Simulation summary

compound; space group; system; functional; remark; result; measured
Hg2STe; R3m; (11-20) surface, 6.6 Å film; DFT (LDA); -; ionization potential (IP) 5.30 eV; -
In6Se5S; Cm, #8; freestanding sheet, 1 monolayer; DFT (LDA); doubtful: it includes the strain energy of another functional's geometry; formation energy from the elements -0.48 eV atom⁻¹; -
1T-Nb2CS2; -; freestanding sheet, 1 monolayer; DFT (LDA); doubtful: the k-mesh, or the interpolation on it, may be too coarse; electronic DOS in a window of about ±0.2 eV centered on the Fermi energy 0.241 states/eV per atom; -
Ta4CN; P-3m1, #164; neutral carbon monovacancy (V_C), calculated in a cell of 24 atoms; SCAN; -; electronic DOS in a window of about ±0.4 eV centered on the Fermi energy 0.442 states/eV per atom; -
CSi7; Pm, #6; -; DFT-PBE; -; average nearest-neighbor distance around C (CN = 4) 2.032 angstrom; -
GaAl2P3(010); Cc, #9; 5.8 Å slab; HSE06@PBE; -; ionization potential (IP) 6.02 eV; -
TaS2; R-3m, #166; freestanding sheet, thickness of 4 layers; PBE+D3(BJ); -; electronic DOS in a window of about ±0.2 eV centered on the Fermi energy 0.476 states/eV per atom; -
Rb2K3Cl5; C2/m; (010) surface, 5.3 Å film; PET-MAD-S 1.6 (machine-learned potential); -; surface energy per unit area 0.24 J/m2; -
TiP2O7; Pa-3; -; DFT (LDA); -; "computed widest DOS gap near the Fermi level E_F 2.775 eV; computed electronic gap between occupied and empty levels 2.775 eV"; -
Al2NP(11-20); R3m, #160; 5.2 Å slab; PBE+D3(BJ); -; electron affinity 4.33 eV; -
TiC; P63/mmc; B substituting for C, 1 in 16; DFT-PBE; -; "lattice constant a 3.628 angstrom; unit-cell parameter c 4.294 angstrom; doped-site bond distance d_avg, averaged over the 5 nearest neighbours 2.164 angstrom; relative variation of the volume per atom 0.941 %"; -
WHfSe4; Cm, #8; freestanding sheet, 1 monolayer; r2SCAN+D3(BJ); -; "avg. NN distance r_NN 2.575 angstrom; height difference Δz between the highest and lowest atoms 3.452 angstrom; lattice constant a 3.442 angstrom; cell length b 6.064 angstrom"; -
ordered Mg0.5Zn0.5O; P3m1, #156; neutral zinc monovacancy (V_Zn) (site 3 of 3), calculated in a cell of 48 atoms; AM05; doubtful: the moment doesn't fit the electron count, so bands are partly filled on this k-mesh; "total magnetization of the cell 1.857 Bohr magnetons; largest local magnetic moment (spin contribution) 0.226 Bohr magnetons"; -
SeS; P2, #3; -; PET-OMat-S (machine-learned potential); doubtful: it includes the strain energy of another functional's geometry; ΔH_mix from the P3121 end members Se and S 38.01 meV per atom; -
layered perovskite KLaTiO4; -; -; DFT-PBEsol; -; "lattice constant a 3.816 angstrom; unit-cell parameter c 13.41 angstrom; density 4.928 g/cm³; avg. NN distance r_NN 2.110 angstrom; shortest interatomic distance 1.743 angstrom"; a = 3.842, c = 13.47 Å (298 K, X-ray powder diffraction)
WSSe; R3m, #160; freestanding sheet, thickness of 2 layers; PBE+D3(BJ); -; computed lowest direct band-gap energy E_dir 1.089 eV; WSSe (alloy, P63/mmc): optical gap = 1.77 eV (1 layer, micro-photoluminescence peak)
HfO2; Pca21; -; DFT-PBE; -; computed bandgap 4.29 eV; HfO2 (amorphous): band gap = 5.7 eV (electron energy loss spectroscopy)
InGaZnO4; R3m; neutral Ga vacancy, 28-atom cell; DFT-PBEsol; -; "total magnetization of the cell 3 Bohr magnetons; largest local magnetic moment (spin contribution) 0.378 Bohr magnetons"; -
ordered In0.5Ga0.5Se; -; freestanding sheet; revTPSS; -; hole eff. mass (directional harmonic avg.) 2.726 m₀; -
ordered Zr0.5Ti0.5Si(010); P21/m, #11; 3.7 Å slab; PET-MAD-S 1.6 (machine-learned potential); -; surface energy per unit area 1.90 J/m2; -
HgMg4ZnS4Se2; Cm, #8; -; DFT-PBE; -; conduction-band effective mass 0.21 m₀; -
ordered TiNCl0.5Br0.5; Pmm2, #25; freestanding sheet, thickness of 3 layers; RPBE; doubtful; ionization potential (IP) 5.48 eV; -
ordered W0.5Mo0.5O3; Pm, #6; -; DFT (r2SCAN); doubtful; hole eff. mass (directional harmonic avg.) 1.746 m₀; -
ZnInAlO4(11-20); R3m, #160; 6.6 Å slab; hybrid DFT (HSE06); -; computed lowest direct band-gap energy E_dir 3.286 eV; -
ordered Hf0.5Zr0.5Si0.5Ge0.5O4; I-4m2, #119; -; hybrid DFT (HSE06); doubtful: it includes the strain energy of another functional's geometry; mixing energy relative to HfZrSi2O8 and HfZrGe2O8 in the I-4m2 structure 7.555 meV per atom; -
MoReS4; C2/m; sheet, 1 layer; DFT-PBE; -; WF 4.33 eV; -
LiBiHf2O6; R3; Ni substituting for Li, 1 in 4; BLYP; -; "computed widest DOS gap near the Fermi level E_F 0.908 eV; computed electronic gap between occupied and empty levels 0.000 eV"; -
Hg2SeTe; P3m1; (11-20) surface, 11.2 Å film; DFT-PBEsol; -; computed bandgap 0.49 eV; -
CdAlGaS4; I-4, #82; -; HSE03; doubtful: it includes the strain energy of another functional's geometry; mixing energy relative to CdGa2S4 and CdAl2S4 in the I-4 structure 0.471 meV per atom; -
CoFe; Cmmm, #65; -; DFT (LDA); -; "electronic DOS in a window of about ±0.2 eV centered on the Fermi energy 0.989 states/eV per atom; average Fermi velocity 3.317 10⁵ m/s; spin polarisation near the Fermi level -65.89 %; largest local magnetic moment (spin contribution) 2.583 Bohr magnetons"; CoFe (Pm-3m): ordered moment = 2.9 μB (for Fe)
CdSnSb2; P3m1, #156; -; PET-OMat-S (machine-learned potential); -; formation energy from the elements 0.01 eV atom⁻¹; -
beta-AgAlO2(010); -; 10.3 Å slab; SevenNet-l3i5+D3(BJ) (machine-learned potential); -; surface energy per unit area 1.61 J/m2; -